DFT results

Formula, Space group, Case, lab value, Method, Remark, Result
nisbite (nickel diantimonide), -, "(010) slab, 9.4 Å thick", -, MACE-MPA-0 (machine-learned potential), -, surface energy γ 0.60 J/m2
ZrO2, P42/nmc, "(100) surface, 5.4 Å film", "ZrO2 (tetragonal, P42/nmc): smallest direct gap 5.87 eV (film, nanostructure, 5 nm layers in Al2O3 nanolaminate, Al2O3 absorption subtracted, optical transmission and reflection)", HSE06@PBE, -, theoretical smallest valence-to-conduction band gap at the same k-point 4.511 eV
NaCl-type scandium phosphide(001), -, 13.3 Å thick, -, DFT-r2SCAN, -, workfunction 4.46 eV
orthorhombic PtSi, Pnma, -, -, optB88-vdW, -, mean density of states in a window of roughly ±0.2 eV centred on E_F 0.240 states/eV per atom
GeSb2Se4, -, "neutral point defect V_Se (site 2 of 4) in a sheet, 28-atom cell, μ_i = μ_i(pure element)", -, DFT (LDA), doubtful: it includes the strain energy of another functional's geometry, formation enthalpy 1.74 eV
Ca2SnO4, Pbam, "(010) surface, 9.7 Å film", bulk Ca2SnO4 (Pbam): band gap 5.05 eV, PBE+D3(BJ), -, theoretical bandgap energy 2.69 eV
monoclinic ordered Al0.5In0.5B3N2P2, "Pm, #6", -, -, revPBE+D3, doubtful: it includes the strain energy of another functional's geometry, "E_mix (ref. InB3N2P2 and AlB3N2P2, both P21/m) 13.68 meV/atom"
L12 PtAu3(111), "Pm-3m, #221", 4.7 Å thick, -, SevenNet-l3i5 (machine-learned potential), -, surface energy γ 0.94 J/m2
W2Mo2TeS3Se4, Pm, -, -, r2SCAN+D3(BJ), -, calculated density 7.556 g/cm3; average nearest-neighbor distance 2.468 angstrom; unit-cell parameter a 5.662 angstrom; lattice parameter b 3.278 angstrom; lattice parameter c 13.02 angstrom; angle between the a and c axes of the conventional cell 90.16 deg
trigonal ordered HfS1.75Se0.25, "P3m1, #156", "point defect P_S (site 2 of 3), 1 out of 21", -, DFT-PBE, doubtful: it includes the strain energy of another functional's geometry, substitutional energy 2.68 eV
rhombohedral ordered Ga0.5Al0.5As0.5Sb0.5, "R3m, #160", "point defect Pb_Al, 1 out of 7", -, DFT-PBEsol, -, substitutional energy 1.30 eV
zinc-blende AlAs, F-43m, "neutral As-on-Al antisite, 54-atom cell, Al-rich", -, DFT-r2SCAN, -, formation enthalpy 3.93 eV
rhombohedral InGaMgO4(11-20), "R3m, #160", 5.1 Å thick, -, DFT-PBE, -, IP 5.78 eV
BaSnO2, P21/c, -, -, SevenNet-l3i5 (machine-learned potential), without LO-TO splitting, highest-frequency Γ mode without LO–TO splitting 486 cm-1
tetragonal ditantalum silicide (Ta2Si), "I4/mcm, #140", "(101) slab, 5.8 Å thick", -, DFT-PBEsol, -, average nearest-neighbor distance 2.556 angstrom; extent of the slab's atomic coordinates along the surface normal 4.189 angstrom; min. internuclear distance 2.496 angstrom
tetragonal PbSnO2, "P4mm, #99", -, -, HSE06@PBE, -, theoretical smallest valence-to-conduction band gap at the same k-point 2.496 eV
YTi2Ga4, I4/mmm, "(101) surface, 12.5 Å film", -, optB88-vdW, -, mean density of states in a window of roughly ±0.2 eV centred on E_F 0.768 states/eV per atom
ordered Mo0.5W0.5S2, -, isolated sheet, -, GFN1-xTB (tight binding), doubtful: the cell and its end members may not have kept one structure, alloy formation energy referenced to the corresponding WS2 and MoS2 sheets -4.229 meV/atom
rhombohedral MgScGaO4(11-20), "R3m, #160", 4.9 Å thick, -, DFT-PBEsol, -, surface energy γ 1.35 J/m2
rhombohedral PtFe(10-10), "R-3m, #166", 5.5 Å thick, -, DFT-PBE, -, average nearest-neighbor distance 2.575 angstrom; extent of the slab's atomic coordinates along the surface normal 4.700 angstrom; min. internuclear distance 2.496 angstrom
tetragonal bismuth oxyselenide (Bi2O2Se), "I4/mmm, #139", "(101) slab, 7.5 Å thick", -, PBE+D4, -, surface energy γ 0.68 J/m2
gamma-indium monoselenide, -, "isolated sheet, 1-layer slab", -, r2SCAN+D4, doubtful: it includes the strain energy of another functional's geometry, formation enthalpy -0.62 eV atom⁻¹
HfTiO4, Pmma, "Nb substituting for Ti, 1 in 4", -, DFT-r2SCAN, doubtful, net spin magnetic moment per cell 0.266 μ_B; largest on-site spin moment 0.333 μ_B
trigonal GeSi3C3Sn, "P3m1, #156", "point defect Sb_Ge, 1 out of 4", -, PBEsol+D3(BJ), -, mean density of states in a window of roughly ±0.4 eV centred on E_F 0.183 states/eV per atom
orthorhombic MnZnF2Cl2, "Cmmm, #65", -, -, DFT-PBEsol, doubtful, direction-averaged hole mass m_h (harmonic mean) 1.708 mₑ
HfSTe, -, "isolated sheet, with +2.4% equibiaxial strain applied in the sheet plane", -, DFT-PBEsol, -, IP 4.69 eV
α-gallium(III) nitride, -, -, volume 11.52 Å³/atom (diffraction), DFT-PBE, -, average volume per atom 11.8 Å³ per atom
monoclinic ordered Sc0.5In0.5N, "C2/m, #12", -, -, PET-OMat-S+D3(BJ) (machine-learned potential), without LO-TO splitting, highest-frequency Γ mode without LO–TO splitting 591 cm-1
SnPtS2Te2, -, sheet, -, DFT-PBEsol, -, unit-cell parameter a 3.711 angstrom; lattice parameter b 6.546 angstrom; average nearest-neighbor distance 2.534 angstrom; vertical distance between the top and bottom atoms 3.589 angstrom; mean bond length at the Te site for 3-fold coordination 2.815 angstrom
monoclinic ordered YSc0.5In1.5Al0.5Ga0.5N4, "Cm, #8", -, -, DFT (LDA), -, calculated density 6.912 g/cm3; average nearest-neighbor distance 2.230 angstrom; unit-cell parameter a 20.84 angstrom; lattice parameter b 3.223 angstrom; lattice parameter c 5.573 angstrom; angle between the a and c axes of the conventional cell 95.21 deg
tetragonal Pb2TiNbO6, "P4/mmm, #123", "point defect F_O (next to 1 Nb and 1 Ti), 1 out of 18", -, DFT-PBEsol, -, unit-cell parameter a 3.989 angstrom; lattice parameter c 8.026 angstrom; avg. dopant–NN distance (2 neighbors) 2.104 angstrom; volume change per atom 1.057 %
hexagonal cadmium sulphide (CdS), "P6_3/mmc, #194", "(10-10) slab, 13.2 Å thick", "CdS (P63mc): electron affinity 4.8 eV (single crystal, photoemission)", WC, -, EA 5.24 eV